formula & symmetry & method & B$_{0}$ [GPa] & observed \\
\hline
D022 Al$_{3}$Ti & I4/mmm & LDA & 116 & bulk modulus 97 GPa (ultrasonic pulse echo) \\